## Hg2Zn4Se3Te3 [P3m1, no. 156]
HSE06 results
calculated minimum direct band gap: 0.280 eV

## hexagonal delafossite CuScO2
GW (G0W0@PBE) results
calculated minimum direct band gap: 3.590 eV
experimental value: CuScO2 (3-layer polytype, R-3m): optical gap = 3.88 eV (powder, UV-vis absorption spectra)

## potassium indium bromide KInBr2 [P-3m1, no. 164]
HSE06@PBE results
calculated minimum direct band gap: 3.476 eV

## cubic BaTiO3
GW (G0W0@PBE) results
calculated minimum direct band gap: 3.174 eV
experimental value: band gap = 3.41 eV (thermal gap from high-temperature equilibrium conductivity (above 600 C), conductivity minimum vs PO2)